Simulation summary

r²SCAN+rVV10 predicts that Ti2NbAl2 in Amm2 has a volume of 16 Å³/atom.
PET-OMat-S (machine-learned potential) gives MgTiN2 in Pnma a volume of 12 Å³/atom.
r²SCAN+D3(BJ)+SOC gives intermetallic Y3Li2Ag in P4/mmm a volume of 25 Å³/atom.
r²SCAN+D3(BJ) predicts that Sc2CF2 in R-3m has a volume of 13 Å³/atom.
OFR2 gives Mg3Zr2 in R-3m (+1% biaxial strain in the (0001) plane) a volume of 23 Å³/atom.
MACE-MPA-0 (machine-learned potential) predicts that ordered Hg0.2Zn0.8S0.4Se0.6 in R3m has a volume of 24 Å³/atom.
r²SCAN gives PtPbBiO6 in P312 (+1.2% biaxial strain in the (0001) plane) a volume of 14 Å³/atom.
GGA-PBEsol gives Sc2TiSiC in P4/mmm a volume of 16 Å³/atom.
SOGGA gives the copper bismuth chromium oxide CuBi2CrO6 in C2/m (remark: doubtful) a volume of 12 Å³/atom.
MACE-MPA-0 (machine-learned potential) predicts that Bi2O2Te in I4/mmm (+0.8% biaxial strain in the (110) plane) has a volume of 21 Å³/atom.
GGA-PBEsol gives Na3N in Pm-3m a volume of 26 Å³/atom. In the lab, it shows a volume of 26.37 Å³/atom (293 K, diffraction).
GGA-PBEsol predicts that the beryllium lead antimonide BePbSb2 in I-42d ((100) plane strained biaxially by -1%) has a volume of 28 Å³/atom.
GAM gives spinel Mg2SiO4 (ε_[111] = +3%, uniaxial) a volume of 10 Å³/atom. When unstrained Mg2SiO4 (Fd-3m) is measured, the volume is 9.36 Å³/atom (diffraction).
r²SCAN-L predicts that Al3PAs2 in P3m1 (ε_[1-100] = -1%, uniaxial) has a volume of 22 Å³/atom.
GGA-PBEsol gives intermetallic Hf2Mo in Cmcm (ε_[010] = -1%, uniaxial) a volume of 19 Å³/atom.
GGA-PBEsol gives BaMgSbF in P4/nmm a volume of 25 Å³/atom.
r²SCAN+D3(BJ) predicts that Sn3SeS5 in R3 has a volume of 24 Å³/atom.
vdW-DF-cx predicts that ZrSb2 in P4/nmm has a volume of 24 Å³/atom. When ZrSb2 (Pnnm) is measured, the volume is 24.13 Å³/atom (diffraction).
PET-OMat-S (machine-learned potential) gives intermetallic NiPd2Zn in Fm-3m a volume of 14 Å³/atom.
EAM (force field) predicts that intermetallic MgAuPd2 in P4/mmm has a volume of 17 Å³/atom.
r²SCAN gives the copper scandium oxide CuSc2O in R3m ((0001) plane strained biaxially by +3%) a volume of 15 Å³/atom.
r²SCAN predicts that intermetallic Sr2Ag3In in Cm (P = 2 GPa) has a volume of 25 Å³/atom.
r²SCAN gives β-cristobalite SiO2 in I-42d ((100) plane strained biaxially by +3%) a volume of 16 Å³/atom. When unstrained SiO2 (P3121) is measured, the volume is 12.62 Å³/atom (diffraction).
MACE-MPA-0 (machine-learned potential) predicts that intermetallic CoNiGaHg in Pmmm (remark: doubtful: it relaxed to a cell whose proportions differ from the given one's by over 8%) has a volume of 14 Å³/atom.
GGA-PBEsol predicts that the actinium oxide Ac2O3 in P-3m1 (P = 4 GPa) has a volume of 17 Å³/atom. When Ac2O3 (P-3m1) at ambient pressure is measured, the volume is 18.16 Å³/atom (diffraction).
GGA-PBEsol gives the cesium magnesium copper selenide CsMgCuSe2 in Cmme a volume of 28 Å³/atom.
N12 predicts that ordered Ba0.5Ca0.5CuSi in P-3m1 (remark: doubtful: it relaxed to a cell whose proportions differ from the given one's by over 8%) has a volume of 21 Å³/atom.
GGA-PBEsol predicts that Pb2Cd3STe4 in R3m has a volume of 37 Å³/atom.
HISS+SOC gives MgHgSnPbP4 in I-4 a volume of 25 Å³/atom.
GGA-PBEsol gives SnGe8C in R3m a volume of 22 Å³/atom.
PET-MAD-S 1.6+D3(BJ) (machine-learned potential) gives ordered Ga0.5Al0.5P0.5Sb0.5 in P-4m2 (P = 4.5 GPa) a volume of 23 Å³/atom.
rVV10 gives BS in P-3m1 a volume of 14 Å³/atom.